Computed values

Crystal, Symmetry, Case, observed, Method, Remark, Result
CaRhF6, R-3, -, -, DFT-r2SCAN, without LO-TO splitting, highest optical phonon frequency at Γ 612 cm⁻¹
rhombohedral HfBi3K3Se8, R-3m, -, -, r²SCAN+rVV10, -, rms vibrational amplitude of potassium in the c direction at 298 K 0.124 Å; rms vibrational amplitude of potassium in a direction perpendicular to c at 298 K 0.152 Å; rms vibrational amplitude of bismuth in the c direction at 298 K 0.127 Å; rms vibrational amplitude of bismuth in a direction perpendicular to c at 298 K 0.104 Å; rms vibrational amplitude of hafnium in the c direction at 298 K 0.125 Å; rms vibrational amplitude of hafnium in a direction perpendicular to c at 298 K 0.099 Å
monoclinic Sc4N2Se3, C2/m, at a temperature of 600 K, -, DFT-r2SCAN, -, ω at 50% κ_ph accumulation 94 cm⁻¹; ω at 90% κ_ph accumulation 285 cm⁻¹
rhombohedral Ca3SiO5, R3m, at a temperature of 600 K, -, DFT-r2SCAN, -, median free path ℓ of the phonons that carry heat 4.4 nm; median group velocity v_g of the heat carriers 3.7 km s⁻¹; median relaxation time τ of the heat carriers 1.1 ps
monoclinic NbCl4, C2/m, -, -, r²SCAN + spin-orbit coupling, "The undoped crystal's own electrons and holes change the coefficient by 10 μV/K or more up to 10¹⁹ per cm³ at 900 K, and the second set's often at heavier doping and lower temperature too. Those values, of which some even have their sign reversed, hang on the gap, and on giving electrons and holes the same relaxation time. r2SCAN usually makes a gap too narrow. HSE06 gives these bands a gap of 2.02 eV; The holes are so heavy that they may hop rather than move in bands, which the calculation assumes", "thermopower S (undoped, best-conducting direction, 900 K) -757 μV K⁻¹; intrinsic Seebeck coefficient along the second most conductive axis at 900 K -633 μV K⁻¹; intrinsic Seebeck coefficient along the least conductive principal axis at 900 K -727 μV K⁻¹"
beta-Cu4BaS3, -, -, -, DFT-r2SCAN, has imaginary modes, static dielectric constant κ 21.5
Pd2Si, P-62m, -, -, r²SCAN + spin-orbit coupling, "The undoped crystal's own electrons and holes change the coefficient by 10 μV/K or more up to 10²¹ per cm³ at 300 K, up to 10²¹ at 600 K and up to 10²¹ at 900 K, and the second set's often at heavier doping and lower temperature too. Those values hang on the overlap, and on giving electrons and holes the same relaxation time. HSE06 gives these bands no gap", intrinsic Seebeck coefficient along the a axis at 300 K 4 μV K⁻¹; intrinsic Seebeck coefficient along the a axis at 600 K 7 μV K⁻¹; intrinsic Seebeck coefficient along the a axis at 900 K 10 μV K⁻¹; intrinsic Seebeck coefficient along the c axis at 300 K 8 μV K⁻¹; intrinsic Seebeck coefficient along the c axis at 600 K 16 μV K⁻¹; intrinsic Seebeck coefficient along the c axis at 900 K 23 μV K⁻¹
orthorhombic CrMg3N4, Pmn21, electrons, -, HSE06 + spin-orbit coupling, -, "Seebeck coefficient (1e+18 cm⁻³ doping, 300 K) -720 μV K⁻¹; Seebeck coefficient (1e+19 cm⁻³ doping, 300 K) -522 μV K⁻¹; Seebeck coefficient (1e+20 cm⁻³ doping, 300 K) -326 μV K⁻¹; Seebeck coefficient (1e+21 cm⁻³ doping, 300 K) -143 μV K⁻¹"
orthorhombic ZnSrBaP2, Cmc21, holes, -, HSE06 + spin-orbit coupling, -, maximum S²σ/τ at 300 K for abs(S) ≥ 100 μV/K 7.8 ×10¹⁰ W/(m K² s)
orthorhombic ScErS3, Pnma, at a temperature of 600 K, -, DFT-r2SCAN, -, phonon thermal conductivity in the a direction inside one 100 nm grain 1.0 W m⁻¹ K⁻¹; lattice thermal conductivity along the b axis within a single 100 nm grain 1.1 W m⁻¹ K⁻¹; κ_L ∥ c (within one 100 nm grain) 0.90 W m⁻¹ K⁻¹
rhombohedral Hf3CrSe8, R-3m, at a temperature of 600 K, -, r²SCAN+rVV10, "metallic, and in good metals electrons carry most of the heat; the lattice part leaves out scattering by electrons, so may be too high", phononic part of the thermal conductivity for heat flow along the crystallographic a axis 3.5 W m⁻¹ K⁻¹; κ_L along b 3.5 W m⁻¹ K⁻¹; c-axis lattice thermal conductivity 0.75 W m⁻¹ K⁻¹
monoclinic ZrSe2S, P21/m, at a temperature of 600 K, -, r²SCAN+rVV10, -, phononic part of the thermal conductivity for heat flow along the crystallographic a axis 3.0 W m⁻¹ K⁻¹; κ_L along b 6.5 W m⁻¹ K⁻¹; c-axis lattice thermal conductivity 0.69 W m⁻¹ K⁻¹
monoclinic RhSiTe, P21/c, -, -, r²SCAN + spin-orbit coupling, "The undoped crystal's own electrons and holes change the coefficient by 10 μV/K or more up to 10¹⁸ per cm³ at 600 K and up to 10¹⁹ at 900 K, and the second set's often at heavier doping and lower temperature too. Those values hang on the gap, and on giving electrons and holes the same relaxation time. r2SCAN usually makes a gap too narrow. HSE06 gives these bands a gap of 0.95 eV", intrinsic Seebeck coefficient along the least conductive principal axis at 300 K -416 μV K⁻¹; intrinsic Seebeck coefficient along the least conductive principal axis at 600 K -204 μV K⁻¹; intrinsic Seebeck coefficient along the least conductive principal axis at 900 K -113 μV K⁻¹
hexagonal Ir3Ca5O12, P-62m, -, -, DFT-r2SCAN, -, 1D u_rms(Ca) at 298 K 0.076 Å; 1D u_rms(Ir) at 298 K 0.055 Å; 1D u_rms(O) at 298 K 0.075 Å
K5La4Si4O16F, I-4, at 600 K, -, DFT-r2SCAN, -, cubic anharmonic force as a percentage of the harmonic force at classical thermal displacements 22; percent of heat-carrying phonon scattering due to four-phonon processes 14; wave-like tunneling share of κ_L in percent 45
trigonal SnGe2Se3, P3m1, at a temperature of 300 K, -, r²SCAN+rVV10, -, ω at 50% κ_ph accumulation 52 cm⁻¹; ω at 90% κ_ph accumulation 131 cm⁻¹
orthorhombic MoSr2O4, Pbca, -, -, r²SCAN+U, -, net magnetization 0.00 μ_B/atom
triclinic AsOF3, P1, -, -, r²SCAN and r²SCAN+rVV10, -, clamped-ion dielectric permittivity ε(∞) 2.31; vibrational part of the static dielectric constant 2.17; index of refraction 1.52; linear birefringence 0.141; reflectance R (hν < E_g) 0.043; electronic contribution to the polarizability 4.61 Å³ per formula unit
monoclinic Nb2Ca2O7, C2/m, -, "Nb2Ca2O7 (Pna21): volume 12.73 Å³/atom (293 K, diffraction)", DFT-r2SCAN, -, average volume per atom 16.0 Å³/atom
trigonal AuAsTeO6, P-31c, electrons, -, r²SCAN + spin-orbit coupling, "The undoped crystal's own electrons and holes change the coefficient by 10 μV/K or more up to 10²⁰ per cm³ at 300 K, up to 10²⁰ at 600 K and up to 10²⁰ at 900 K, and the second set's often at heavier doping and lower temperature too. Those values, of which some even have their sign reversed, hang on the overlap, and on giving electrons and holes the same relaxation time. r2SCAN can close a real gap", "Seebeck coefficient (1e+18 cm⁻³ doping, 900 K) -5 μV K⁻¹; Seebeck coefficient (1e+19 cm⁻³ doping, 900 K) -6 μV K⁻¹; Seebeck coefficient (1e+20 cm⁻³ doping, 900 K) -11 μV K⁻¹; Seebeck coefficient (1e+21 cm⁻³ doping, 900 K) -29 μV K⁻¹"
tetragonal NiAg2Ba2O2Se2, I4/mmm, -, -, DFT-r2SCAN, has imaginary modes; without LO-TO splitting, highest optical phonon frequency at Γ 359 cm⁻¹
orthorhombic Sr(OH)2·H2O, Pmc21, holes, -, r²SCAN + spin-orbit coupling, -, "Seebeck coefficient (1e+18 cm⁻³ doping, 300 K) 686 μV K⁻¹; Seebeck coefficient (1e+19 cm⁻³ doping, 300 K) 488 μV K⁻¹; Seebeck coefficient (1e+20 cm⁻³ doping, 300 K) 292 μV K⁻¹; Seebeck coefficient (1e+21 cm⁻³ doping, 300 K) 118 μV K⁻¹"
monoclinic Ge3F8, P21/c, electrons, -, r²SCAN + spin-orbit coupling, -, "Seebeck coefficient (1e+18 cm⁻³ doping, 600 K) -698 μV K⁻¹; Seebeck coefficient (1e+19 cm⁻³ doping, 600 K) -500 μV K⁻¹; Seebeck coefficient (1e+20 cm⁻³ doping, 600 K) -303 μV K⁻¹; Seebeck coefficient (1e+21 cm⁻³ doping, 600 K) -115 μV K⁻¹"
Bi4Te3Se3, Cm, holes, -, HSE06 + spin-orbit coupling, -, maximum PF/τ at 300 K 15 ×10¹⁰ W/(m K² s); maximum PF/τ at 600 K 29 ×10¹⁰ W/(m K² s); maximum PF/τ at 900 K 37 ×10¹⁰ W/(m K² s)
Sr2Re6S11, R-3c, at 300 K, -, DFT-r2SCAN, -, ω at 50% κ_ph accumulation 31 cm⁻¹; ω at 90% κ_ph accumulation 78 cm⁻¹
diopside-type MgCaGe2O6, -, at a temperature of 600 K, -, DFT-r2SCAN, -, phononic part of the thermal conductivity for heat flow along the crystallographic a axis 2.0 W m⁻¹ K⁻¹; κ_L along b 1.8 W m⁻¹ K⁻¹; c-axis lattice thermal conductivity 2.9 W m⁻¹ K⁻¹
monoclinic CdSbS2Br, C2/m, electrons, -, HSE06 + spin-orbit coupling, -, "Seebeck coefficient (1e+18 cm⁻³ doping, 600 K) -602 μV K⁻¹; Seebeck coefficient (1e+19 cm⁻³ doping, 600 K) -404 μV K⁻¹; Seebeck coefficient (1e+20 cm⁻³ doping, 600 K) -212 μV K⁻¹; Seebeck coefficient (1e+21 cm⁻³ doping, 600 K) -31 μV K⁻¹"
monoclinic Ti3Sr2O8, C2/m, O 1s core level, -, DFT-HSE06, -, core-level binding energy referenced to the VBM 526.18 eV
hexagonal WSe2, P-6m2, holes, -, r²SCAN + spin-orbit coupling, "The undoped crystal's own electrons and holes change the coefficient by 10 μV/K or more up to 10¹⁸ per cm³ at 900 K, and the second set's often at heavier doping and lower temperature too. Those values hang on the gap, and on giving electrons and holes the same relaxation time. r2SCAN usually makes a gap too narrow. HSE06 gives these bands a gap of 1.46 eV", "Seebeck coefficient (1e+18 cm⁻³ doping, 300 K) 515 μV K⁻¹; Seebeck coefficient (1e+19 cm⁻³ doping, 300 K) 322 μV K⁻¹; Seebeck coefficient (1e+20 cm⁻³ doping, 300 K) 157 μV K⁻¹; Seebeck coefficient (1e+21 cm⁻³ doping, 300 K) 40 μV K⁻¹"
orthorhombic ZnRb2H4, Pnma, -, -, DFT-r2SCAN, -, position of the strongest infrared absorption band 651 cm⁻¹; integrated molar absorption coefficient of the strongest IR band 1262 km/mol; combined IR intensity of all vibrational modes 7217 km/mol; maximum polar-mode LO frequency ω_LO 1559 cm⁻¹
cubic HfSb, P213, -, -, DFT-r2SCAN, -, ħω_ph at 50% of cumulative ρ(77 K) 12 meV
rhombohedral GaCdSbSe, R3m, holes, -, r²SCAN + spin-orbit coupling, "The undoped crystal's own electrons and holes change the coefficient by 10 μV/K or more up to 10¹⁸ per cm³ at 600 K and up to 10¹⁸ at 900 K, and the second set's often at heavier doping and lower temperature too. Those values hang on the gap, and on giving electrons and holes the same relaxation time. r2SCAN usually makes a gap too narrow. HSE06 gives these bands a gap of 0.74 eV", maximum S²σ/τ at 300 K for abs(S) ≥ 100 μV/K 2.6 ×10¹⁰ W/(m K² s); maximum S²σ/τ at 600 K for abs(S) ≥ 100 μV/K 9.7 ×10¹⁰ W/(m K² s); maximum S²σ/τ at 900 K for abs(S) ≥ 100 μV/K 20 ×10¹⁰ W/(m K² s)